Computed values

1. YScGaN3 (P3m1), Sn substituting for Ga, 1 in 4: DFT (PBEsol) substitution energy 0.83 eV
2. NiCo$_{2}$Fe (#119): DFT (PBEsol) magnetic moment 1.58 μB/atom
3. MoS2, sheet, under -2.4% of biaxial strain in its plane: RPBE ionization potential 5.71 eV
4. C54 TiGe$_{2}$: DFT (PBEsol) lattice constant a 4.983 Å, lattice constant b 8.526 Å, lattice constant c 8.745 Å [experiment: a = 8.618, b = 5.037, c = 8.796 Å (powder XRD, on the paper's own axes)]
5. SnGe$_{4}$ (#12), neutral Sn$_\text{Ge}$ (site 2 of 4), 30-site supercell, μ_Ge at the Ge-rich limit: r²SCAN+D3(BJ)-ATM (remark: doubtful: it includes the strain energy of another functional's geometry) formation energy -0.11 eV
6. Zn$_{5}$S$_{2}$Se$_{2}$Te (#160), (11$\bar{2}$0) facet, 4.0 Å thick film: DFT (PBE) ionization potential 5.85 eV
7. BeGeAs$_{2}$ (#160): DFT (PBE) formation energy -0.13 eV/atom
8. BiYO$_{4}$ (#141), Lu$_\text{Y}$, 1 out of 4: HSE06@PBE (remark: doubtful) calculated widest gap near the Fermi level 2.499 eV
9. Pt$_{2}$SnSe$_{6}$ (#12): PBE+D3(BJ) formation energy -0.39 eV/atom
10. Pb2SSe (R-3m), Sb substituting for Pb, 1 in 14: DFT (LDA) calculated gap between filled and empty levels 0.000 eV
11. alpha-MgCl$_{2}$, nanosheet, 4 layers thick: HSE06@PBE calculated band gap 7.07 eV [experiment: bulk MgCl2 (R-3m): band gap 9.2 eV]
12. GaLiO$_{2}$ (#141): DFT (PBEsol) formation energy -2.03 eV/atom